Simulation summary

crystal  symmetry  case  functional  remark  result  expt.
Ti<sub>13</sub>Pb<sub>3</sub>  Pmm2  (100) slab  r²SCAN  -  E<sub>surf</sub> 1.53 J/m^2  -
CuAl<sub>2</sub>AsSe<sub>2</sub>  I-4m2  -  r²SCAN  -  formation energy -0.70 eV atom⁻¹  -
Cu5Si  P-62m  -  r²SCAN  -  shear elastic modulus 46 GPa; Young's modulus E 127 GPa  -
AuInSe<sub>2</sub>  I-42m  -  the study of doping limits (r²SCAN, against HSE06's band edges)  -  n-type doping limit (E<sub>CBM</sub> − E<sub>F</sub>) 0.42 eV; p-type doping limit above the VBM 0.32 eV; larger of the n-type and p-type doping limits 0.42 eV  -
W<sub>5</sub>B<sub>18</sub>P  P3m1  -  r²SCAN  -  density 8.56 g/cm^3; formation energy with respect to competing phases 293 meV/atom; cohesion energy 6.49 eV atom⁻¹; total density of states (TDOS) at E<sub>F</sub> 0.24 per eV per atom  -
NiAs-type VP  P63/mmc  (20-21) surface  PBEsol  -  workfunction 4.83 eV  -
Gd<sub>2</sub>Ru<sub>3</sub>Al  R-3m  -  r²SCAN  -  maximum on-site magnetic moment 7.25 Bohr magnetons; saturation magnetisation μ_0M_s 1.30 T; absolute spin polarisation at the Fermi level 10 %  -
M-LiTa<sub>3</sub>O<sub>8</sub>  -  -  r²SCAN  -  calculated smallest valence-to-conduction band separation at the same k-point 4.02 eV  -
ScZr<sub>3</sub>BN<sub>3</sub>  Pm-3m  -  r²SCAN  -  shear elastic modulus 170 GPa; Young's modulus E 407 GPa  -
HgCd<sub>2</sub>O<sub>3</sub>  R-3m  Ni interstitial defect  r²SCAN  may include the filling of a band  single-atom nickel binding energy in the host -1.39 eV  -
ordered W<sub>0.5</sub>Mo<sub>0.5</sub>C  P-6m2  (11-20) slab  r²SCAN  -  workfunction 4.48 eV  -
Ga2SnBr6  R3  (0001) surface  HSE06, as a correction to r²SCAN+rVV10  -  ionisation potential at the HSE06 level 6.56 eV; HSE06 electron affinity of the most stable surface 3.40 eV  -
lithium pyrosilicate (Li<sub>6</sub>Si<sub>2</sub>O<sub>7</sub>)  P-42<sub>1</sub>m  -  HSE06  -  calculated smallest valence-to-conduction band separation at the same k-point 6.89 eV  -
Pr2O2Te  I4/mmm  (102) surface  r²SCAN  -  E<sub>surf</sub> 0.83 J/m^2  -
ruthenium trioxide (RuO<sub>3</sub>)  P6<sub>3</sub>22  -  r²SCAN  -  V/N 10.5 Å³ per atom  -
Ca<sub>2</sub>NdNbO<sub>6</sub>  Pc  (010) slab  r²SCAN  -  E<sub>surf</sub> 1.08 J/m^2  -
NiOsO<sub>4</sub>  Cmmm  -  r²SCAN  -  formation energy -1.17 eV atom⁻¹  -
Pb<sub>7</sub>Ni<sub>8</sub>FeI<sub>8</sub>O<sub>48</sub>  P1  -  r²SCAN  -  V/N 13.1 Å³ per atom  -
MgNiO<sub>2</sub>  P4/mmm  (001) slab  r²SCAN  -  E<sub>surf</sub> 1.16 J/m^2  -
B2 ZrRh  -  -  r²SCAN  -  bulk elastic modulus 175 GPa  -
Al<sub>3</sub>BN<sub>4</sub>  P1  spin polarization neglected  r²SCAN  -  calculated energy band gap 3.87 eV  -
Cu<sub>8</sub>Si  I4/mmm  Be interstitial defect  r²SCAN  -  ΔV on adding one Be atom 14.0 Å^3; change in total cell magnetisation on addition of one beryllium atom 0.00 Bohr magnetons  -
BiAsO4  P21/c  -  r²SCAN  -  V/N 13.5 Å³ per atom  volume = 13.35 Å³/atom (diffraction)
LiSn<sub>2</sub>As<sub>3</sub>  Cc  -  r²SCAN+rVV10  with most of the surface rearranged  degree of elongation of the equilibrium particle shape 1.05; equilibrium crystal shape (ECS) flatness 1.03; area fraction of the dominant facet family in the Wulff shape 25 %; degree of sphericity of the equilibrium crystal habit 0.95  -
Y7CuI12  R-3  -  r²SCAN+rVV10  -  shear elastic modulus 17 GPa; Young's modulus E 42 GPa  -
Mg3Ag4  R-3  -  r²SCAN  -  bulk elastic modulus 75 GPa  -
SrAuIn  Pnma  -  PBEsol  -  shear elastic modulus 21 GPa; Young's modulus E 57 GPa  -
CBTS (BaCu<sub>2</sub>SnS<sub>4</sub>)  P3<sub>1</sub>21  (10-12) slab  r²SCAN+rVV10  -  E<sub>surf</sub> 0.69 J/m^2  -
BaPd<sub>3</sub>In<sub>2</sub>  P6/mmm  (11-21) slab  r²SCAN  perhaps lowered by a distortion  E<sub>surf</sub> 0.91 J/m^2  -
Ca3InP3  Pnma  -  r²SCAN  -  lowest formation energy of an A<sub>B</sub> + B<sub>A</sub> antisite defect pair 1.33 eV  -
Y<sub>17</sub>InIr<sub>6</sub>O<sub>36</sub>  P1  -  r²SCANh  -  formation energy -3.00 eV atom⁻¹  -
Y<sub>3</sub>ZrO<sub>6</sub>  R-3  -  HSE06  -  calculated smallest valence-to-conduction band separation at the same k-point 1.06 eV; calculated E<sub>g</sub> (with SOC) 0.43 eV  -